## Ge2ScGaS5 in P3m1, at 2 GPa
LDA results
theoretical energy band gap: 0.0 eV

## Si₆C₅Ge in Cm, +2.4% biaxial strain in the (001) plane
PBE results
theoretical energy band gap: 0.0 eV

## cubic aluminum arsenide
GW (G₀W₀@PBE) results
theoretical energy band gap: 2.0 eV
expt.: band gap 2.16 eV (298 K)

## AlGaAs2 in P3m1, on the lattice of AlGaP2
HSE06@PBE results
theoretical energy band gap: 1.8 eV

## Ag₆InSi in P4/mmm
PBEsol results
theoretical energy band gap: 0.0 eV

## Al₂SeS in P3̄m1, on the lattice of Ga2SeS
HSE06+D3(BJ)-ATM results
theoretical energy band gap: 1.7 eV

## Ga₂TeSe in P6̄m2, P-6m2 order with 5% unlike pairs
HSE06@PBE results
theoretical energy band gap: 0.9 eV
expt.: GaTe0.5Se0.5 (alloy, monoclinic, C2/m): band gap 1.8 eV (nanostructure, photoluminescence)

## scandium oxide (Sc₂O₃) in R3̄c
r2SCAN results
theoretical energy band gap: 4.9 eV
expt.: Sc2O3 (cubic, Ia-3): band gap 6.0 eV

## lead(II) oxide (PbO), atomically thin sheet
LDA results
theoretical energy band gap: 2.3 eV

## InAlN2 in P3m1
GW (G₀W₀@PBE) results
theoretical energy band gap: 1.5 eV
expt.: Al0.5In0.5N (alloy, wurtzite, P63mc): optical gap 2.56 eV (film, sputtered on sapphire, degenerate n-type 10^20-10^21 cm-3, Burstein-Moss shifted)

## Ti2CoPtSi2 in P21/m
PBEsol results
theoretical energy band gap: 0.0 eV

## ScGaZnO₄ in R3m, on the lattice of InGaZnO4
PBE results
theoretical energy band gap: 2.4 eV

## HfZr3CN3 in P3m1, +2.25% shear strain between [1-100] and [0001]
SCAN results
theoretical energy band gap: 0.0 eV

## beta-quartz silica
GLLB-SC results
theoretical energy band gap: 9.6 eV
expt.: SiO2 (amorphous, fused silica): band gap 9.0 eV (298 K)

## GaAl₄P₅ in Imm2, at 0.5 GPa
PBE results
theoretical energy band gap: 1.7 eV

## CsAuO in Cmcm
PBE results
theoretical energy band gap: 1.6 eV

## Pt₅NiSi₃ in Amm2, -2% biaxial strain in the (001) plane
PBEsol results
theoretical energy band gap: 0.0 eV

## lanthanum hexaboride (LaB₆) in Pm3̄m, at 2.5 GPa
r2SCAN+D3(BJ) results
theoretical energy band gap: 0.0 eV

## GaAlO₃ in R32
GLLB-SC results
theoretical energy band gap: 6.3 eV
expt.: GaAlO3 (alloy, R-3c): band gap 6.45 eV (film, XPS energy-loss onset)

## CdNTe₃ in C2/m
RPBE+D3 results
theoretical energy band gap: 0.0 eV

## wurtzite CdSe in P63mc
PBE0@PBE results
theoretical energy band gap: 2.2 eV
expt.: band gap 1.8 eV (295 K)

## ZrSi₃O₈ in Cmmm
r2SCAN+D3(BJ)-ATM results
theoretical energy band gap: 3.5 eV

## lead bromide (PbBr₂), atomically thin sheet
optB88-vdW results
theoretical energy band gap: 3.0 eV

## Ga₅P₂As₂Sb in I4̄m2, +1.2% biaxial strain in the (001) plane
optB88-vdW results
theoretical energy band gap: 0.4 eV